Calculated properties

GGA-PBEsol gives the (100) surface of FeB-type zirconium monosilicide (6.9 Å film) a work function φ of 2.78 eV.
GGA-PBEsol predicts that the (110) surface of IrCuAl2 (Cmme) (10.8 Å film) has a work function φ of 4.81 eV.
GGA-PBE gives substitutional selenium on the arsenic site (Se_As) (next to 2 Ge and 1 Si) in a sheet of Ge3Si3P4As2 (1 in 6) (remark: doubtful) a work function φ of 3.89 eV.
LDA predicts that the (110) surface of bcc gold (6.9 Å film) has a work function φ of 5.63 eV. Experiment gives Au (fcc, Fm-3m) a work function of 5.37 eV ((110) face).
GGA-PBE gives the (11-20) surface of Ru2Ni (P-3m1) (6.6 Å film) a work function φ of 4.47 eV.
GGA-PBE gives the (100) surface of FeTeS (Pmn21) (9.0 Å film) (remark: doubtful) a work function φ of 4.73 eV.
RPBE predicts that a sheet of HfTe2 (P-3m1) (2 layers) has a work function φ of 4.64 eV.
GGA-PBE gives the (111) surface of L12 MnZn3 (Pm-3m, No. 221) (4.4 Å film) (remark: not the ground state) a work function φ of 4.29 eV.